DFT results

According to PET-OMat-S (machine-learned potential), rhombohedral ordered GaAs0.6Sb0.4 (R3m, rhombohedral) (biaxially strained by +3.6% in the (11-20) plane) has a volume of 28 Å3/atom.
At the AM05 level, anti-CdCl2-type Cs2O (R-3m) (-1% biaxial strain in the (0001) plane) shows a volume of 35 Å3/atom. Measurements on unstrained Cs2O (R-3m) find a volume of 33.10 Å³/atom (diffraction).
At the GFN1-xTB (tight binding) level, monoclinic ordered Ga0.75Al0.25As0.75Sb0.25 (Cm, monoclinic) shows a volume of 25 Å3/atom.
At the DFT-LDA level, cubic LiZnAuSn (F-43m, cubic) (under an applied pressure of 6 GPa) shows a volume of 16 Å3/atom.
According to r2SCAN meta-GGA, orthorhombic Ta2Nb3C2N3 (Amm2, orthorhombic) (biaxially strained by -1% in the (001) plane) has a volume of 11 Å3/atom.
According to rev-vdW-DF2, orthorhombic PHF2 (P212121, orthorhombic) (under an applied pressure of 6 GPa) has a volume of 10 Å3/atom.
According to GFN1-xTB (tight binding), Al4PAs3 (Pmm2) has a volume of 22 Å3/atom.
According to PET-OMAD-S (machine-learned potential), tetragonal ordered Ca3AsCl1.5Br1.5 (P-4m2, tetragonal) has a volume of 27 Å3/atom.
According to r2SCAN meta-GGA, SrHfO3 (P63/mmc) has a volume of 15 Å3/atom.
At the r2SCAN meta-GGA level, β-chromium phosphate (biaxially strained by +3% in the (001) plane) (remark: not the ground state) shows a volume of 11 Å3/atom. In the lab, unstrained CrPO4 (Imma) shows a volume of 11.74 Å³/atom (diffraction).
According to r²SCAN+rVV10+SOC, tetragonal Zn3SeTe2 (I-4m2, tetragonal) has a volume of 26 Å3/atom.
According to PET-OMat-S (machine-learned potential), trigonal ordered ZnS0.5Se0.5 (P3m1, trigonal) has a volume of 22 Å3/atom.